crystal; space group; experiment; theory; remark; result
beta-tellurium(VI) oxide; -; -; r²SCAN+rVV10; -; "strongest Raman line above 50 cm⁻¹ 348 cm⁻¹; scattering efficiency of the strongest Raman line above 50 cm⁻¹ 1240.8 10⁻⁹ per cm and steradian; scattering efficiency of all the Raman lines above 50 cm⁻¹, longitudinal ones aside 1288.6 10⁻⁹ per cm and steradian; share of the strongest Raman line in the spectrum's area 96 %; highest vibration at Γ, without the longitudinal shift 849 cm⁻¹"
Ba3WO6 (tribarium tungstate); R-3; -; DFT (r2SCAN); with a line 81% as strong at 416 cm⁻¹; strongest Raman line above 50 cm⁻¹ 134 cm⁻¹
(C4H4N2)(I2); P-1; -; r²SCAN+D4; -; "strongest Raman line above 50 cm⁻¹ 206 cm⁻¹; scattering efficiency of the strongest Raman line above 50 cm⁻¹ 760.2 10⁻⁹ per cm and steradian; scattering efficiency of all the Raman lines above 50 cm⁻¹, longitudinal ones aside 2226.5 10⁻⁹ per cm and steradian; share of the strongest Raman line in the area of all above 50 cm⁻¹, longitudinal ones aside 34 %; highest vibration at Γ, without the longitudinal shift 3097 cm⁻¹"
CuPN2; I-42d; -; DFT (r2SCAN); -; "strongest Raman line above 50 cm⁻¹ 606 cm⁻¹; scattering efficiency of the strongest Raman line above 50 cm⁻¹ 1079.1 10⁻⁹ per cm and steradian; scattering efficiency of all the Raman lines above 50 cm⁻¹, longitudinal ones aside 1511.1 10⁻⁹ per cm and steradian; share of the strongest Raman line in the area of all above 50 cm⁻¹, longitudinal ones aside 71 %; highest vibration at Γ, without the longitudinal shift 1015 cm⁻¹"
ilmenite-type magnesium metagermanate; R-3; highest zone-centre phonon 719 cm⁻¹ (powder, 293 K, Raman spectroscopy); DFT (r2SCAN); -; "strongest Raman line above 50 cm⁻¹ 714 cm⁻¹; scattering efficiency of the strongest Raman line above 50 cm⁻¹ 99.7 10⁻⁹ per cm and steradian; scattering efficiency of all the Raman lines above 50 cm⁻¹, longitudinal ones aside 130.0 10⁻⁹ per cm and steradian; share of the strongest Raman line in the spectrum's area 77 %; highest vibration at Γ, without the longitudinal shift 714 cm⁻¹"